Within HSE06, cubic InCu4Sc in F-43m (uniaxial strain ε = +2.4% along [001]) is found to have a density of states within about 0.2 eV of the Fermi level of 0.073 states/eV per atom, an energy relative to the unstrained cell of 3.254 meV/atom and a uniaxial stress, positive in tension of 3.024 GPa.
Within PBEsol+DMFT, cubic GaInTiY in F-43m (remark: not the ground state) is found to have a calculated band gap of 0.00 eV.
HfZn2 in P-3m1 was studied in WC, where its volume equals 15.8 Å³/atom. Experimentally, HfZn2 (Fd-3m) has a volume of 16.34 Å³/atom (diffraction).
cubic AlNiAgMg in F-43m was studied in r2SCAN, where its density equals 6.167 g/cm³, its mean distance to the nearest neighbour equals 2.671 Å, its lattice constant a equals 6.168 Å and its mean distance from the Ag site to its 8 nearest neighbours equals 2.671 Å.
Within HSE06, triclinic ordered CaSi1.5Ge0.5O5 in P-1 is found to have a calculated band gap of 6.26 eV.
rhombohedral caesium hexafluoroosmate(V) in R-3m was studied in WC (remark: without LO-TO splitting), where its highest zone-center phonon equals 666 cm-1.
cubic AgPtMg2 in Fm-3m was studied in PBEsol, where its formation energy equals -0.55 eV/atom.
rhombohedral Pb5Mg2S4Se3 in R3m was studied in PBEsol (remark: doubtful: the gap is so narrow that the bands may be inverted), where its electron effective mass equals 0.25 m_e.
Within r2SCAN+rVV10, rhombohedral Ag3Co2 in R-3m is found to have a formation energy of 0.36 eV/atom.
Within DD-RSH-CAM, WSSe in R3m (at 6 GPa) is found to have a calculated band gap of 1.11 eV. In experiments on WSSe (R3m), the optical gap is 1.84 eV (film, 1 layer, photoluminescence band centre).
monoclinic TiSnSi2O7 in C2 was studied in r2SCAN, where its hole mass (harmonic mean over directions) equals 2.031 m_e.
Within r2SCAN, paramontroseite vanadium(IV) oxide (biaxial ε_∥ = +1%, (001) plane) is found to have a calculated band gap of 0.00 eV. In experiments on unstrained VO2 (monoclinic), the band gap is 0.6 eV (semiconducting phase, approximate value).